Computed values

GGA-PBE predicts that Bi substituting for Si in NiSi2 (Fm-3m) (25% Bi) has a lattice parameter along the a axis of 5.842 Å, an average of the 4 shortest interatomic distances from the doping site of 2.687 Å and a volume change per atom of 23.10 %.
SCAN predicts that Sb substituting for S in sulvanite-type Cu3TaS4 (P-43m) (1 in 16) (remark: doubtful: the moment doesn't fit the electron count, so bands are partly filled on this k-mesh) has a net spin magnetic moment per cell of 0.550 μB and a largest on-site spin moment of 0.065 μB.
GGA-PBEsol predicts that the (100) facet of Hf$_2$TaC$_3$ (#12) (film thickness 20.4 Å) has a work function φ of 3.78 eV.
r²SCAN gives the (11-20) surface of HfZrN2 (P-6m2) (7.9 Å film) a work function φ of 3.93 eV.
rev-vdW-DF2 predicts that the (11-20) surface of AlB2 (P6/mmm) (4.5 Å film) has a density of states within about 0.2 eV of the Fermi energy of 0.323 states/eV per atom.
mBJ predicts that Al$_8$AsPSb$_6$ (#38) has an electron effective mass of 0.27 m_e.
DFT-LDA gives Nb$_{\mathrm{Ti}}$ (site 3 of 3) in TiSiC$_2$ (#156) (1-in-9 replacement) (remark: doubtful: the moment doesn't fit the electron count, so bands are partly filled on this k-mesh) a net spin magnetic moment per cell of 0.533 μB and a largest on-site spin moment of 0.069 μB.
GGA-PBE predicts that the (100) facet of ordered Mg$_{0.5}$Zn$_{0.5}$Te (#31) (film thickness 8.9 Å) has a calculated E$_g$ (direct) of 2.312 eV.
r²SCAN predicts that B3 aluminium arsenide has a mean atomic volume of 22.9 A^3/atom. Measurements on AlAs (F-43m) find a volume of 22.67 Å³/atom (diffraction).
DFT-LDA predicts that the (100) facet of GeSc$_2$Se$_2$Te$_2$ (#44) (film thickness 8.3 Å) has a mean distance to the closest neighbouring atom of 2.634 Å, a geometric slab thickness excluding atomic radii of 6.597 Å and a smallest interatomic separation of 2.516 Å.
GGA-PBEsol predicts that Nb$_{\mathrm{Ta}}$ in a sheet of TaWS$_4$ (1-in-6 replacement) has a substitution energy E$_{sub}$ of -0.03 eV.
r2SCAN+SOC gives SrAg2Si2 (I4/mmm) a density of states within about 0.4 eV of the Fermi energy of 0.290 states/eV per atom.